C10H10FeN4O10 (P-1): calculated and measured properties

Volume. Calculations give 9.62 Å³/atom with r2SCAN+rVV10, 9.949 Å³/atom with rVV10 and 8.706 Å³/atom with LDA+U. In the lab it is 10.39 Å³/atom (298 K, diffraction).